First-principles data

r2SCAN+rVV10 gives Cu (110)/monolayer PtSe2 a work of adhesion W_adh for rigid separation of 1.28 J/m^2, an interlayer distance of 2.08 Å, a contact work function of 4.52 eV and a VL shift on addition of the two-dimensional layer of 0.344 eV.
HSE06 gives Tl2ZnSnO6 (space group #73) a theoretical bandgap energy of 1.3 eV.
PBEsol with HSE06's edges predicts that MgTa4N3 (space group #166) (partner: GaN(10-10)) has a Schottky barrier EC − EF at the junction with GaN(10−10) (PBEsol + HSE06 band edges) of 1.86 eV and a Schottky barrier EF − EV at the junction with GaN(10−10) (PBEsol + HSE06 band edges) of 1.34 eV.
r2SCAN+rVV10 gives PdSi (101) on a KTaO3 (110) substrate, lattice match 2 a closest atomic contact across the interface of 1.67 Å and a dipole potential step across the interface of 0.852 eV.
r²SCAN gives Ti8Ga4N (space group P4/mmm) a modulus of rigidity of 71 GPa and an E-modulus of 183 GPa.
HSE06 + SOC predicts that the GaSb/Al0.6875In0.3125As heterojunction, pseudomorphic on In0.75Al0.25As(001) has an Ec(In0.3125Al0.6875As) - Ec(GaSb) of -0.142 eV, an Ev(GaSb) - Ev(In0.3125Al0.6875As) of 0.952 eV, a theoretical energy gap of GaSb of 0.687 eV and a theoretical energy gap of Al0.6875In0.3125As of 1.50 eV.
r²SCAN predicts that the (103) face of ErOsIr (space group #74) has a γ_surf of 2.2 J/m^2.
r2SCAN+rVV10 predicts that Ti (10-10) on a Rb2ZnCl4 (011) substrate has a closest atomic contact across the interface of 2.46 Å and a dipole potential step across the interface of 0.655 eV.
r²SCAN predicts that orthorhombic calcium hafnate has an enthalpy of formation of -3.7 eV/atom. Measurements on it find a formation enthalpy of -425.1 kcal/mol (298 K).
r2SCAN+rVV10 with HSE06 band edges gives a Mo2N (101)/hexagonal GaN (11-20) stack (remark: this method failed a lab check: a barrier's change between two metals on one substrate) an n-type Schottky barrier height of 1.03 eV and a p-type Schottky barrier height of 2.17 eV.
QSGW with the vertex predicts that ideal beta-cristobalite silica has an Eg (QSGW with vertex corrections) of 10.19 eV and a smallest direct gap in vertex-corrected quasiparticle self-consistent GW of 10.19 eV. In the lab, SiO2 (P42/mnm) shows an optical gap of 8.75 eV (single crystal, 290 K, optical absorption threshold). In the lab, SiO2 (phase not stated) shows a band gap of 9.0 eV (300 K).
HSE06 + SOC gives the GaN/Ga0.4375Al0.5625N heterojunction, pseudomorphic on Ga0.4375Al0.5625N(10−10) (remark: this method failed a lab check: barrier for holes) an Ev(GaN) - Ev(Al0.5625Ga0.4375N) of 0.505 eV.
r2SCAN+rVV10 with HSE06 band edges gives the CaMoO4 (001)/4H SiC (11-20) heterojunction an Ev(CaMoO4) - Ev(SiC) of -2.85 eV and an Ec(CaMoO4) - Ec(SiC) of -1.17 eV.
r2SCAN+rVV10 with HSE06 band edges predicts that the GaF3 (10-14)/MgNb2O6 (010) heterojunction has an Ev(GaF3) - Ev(MgNb2O6) of -1.89 eV and an Ec(GaF3) - Ec(MgNb2O6) of 0.687 eV.
r2SCAN+rVV10 with HSE06 band edges predicts that the RbBr (100)/CsPbF3 (100) heterojunction has an Ev(RbBr) - Ev(CsPbF3) of -1.54 eV and an Ec(RbBr) - Ec(CsPbF3) of 1.06 eV.
r2SCAN+rVV10 with HSE06 band edges gives scheelite-structured HfGeO4 (001) covered by Ru (0001) an n-type Schottky barrier height of 2.07 eV.
r²SCAN predicts that RbC8 (space group Fddd) has a −ΔE for reaction with Mg(s) of 0.00 eV per Mg atom and a relative mass increase Δm/m0 for the first Mg uptake step of 0.0 %.
r2SCAN+rVV10 with HSE06 band edges gives an Au (100)/LaOCl (001) stack, lattice match 2 (remark: this method failed a lab check: a barrier's change between two metals on one substrate) an n-type Schottky barrier height of 2.18 eV and a p-type Schottky barrier height of 3.42 eV.
r2SCAN+rVV10 gives TiN (100) on a monoclinic Ga2O3 (100) substrate (remark: this method failed a lab check: work of separation) an interfacial work of separation of 2.24 J/m^2.
r2SCAN+rVV10 with HSE06 band edges predicts that a ZrAl3 (101)/Zn2SnO4 (010) [spinel (110)] stack (remark: this method failed a lab check: a barrier's change between two metals on one substrate) has an n-type Schottky barrier height of -0.0787 eV and a p-type Schottky barrier height of 2.89 eV.
r2SCAN+rVV10 with HSE06 band edges gives the cubic HfO2 (110)/NiWO4 (120) heterojunction an Ev(HfO2) - Ev(NiWO4) of 0.547 eV and an Ec(HfO2) - Ec(NiWO4) of 2.09 eV.
r2SCAN+rVV10 gives P4/nmm PrOI(001) on Fm-3m MgO(100) an interfacial work of separation of 0.275 J/m^2, a closest atomic contact across the interface of 3.33 Å and a dipole potential step across the interface of -0.0650 eV.
r2SCAN+rVV10 gives Mg (0001) on a Ti3O (0001) substrate, lattice match 2 an interfacial work of separation of 2.54 J/m^2, a closest atomic contact across the interface of 2.79 Å and a contact potential difference (CPD) of -0.834 eV.
r2SCAN+rVV10 with HSE06 band edges predicts that the monoclinic Ga2O3 (100)/Li3TaO4 (001) heterojunction has an Ev(Ga2O3) - Ev(Li3TaO4) of 0.0454 eV and an Ec(Ga2O3) - Ec(Li3TaO4) of -1.94 eV.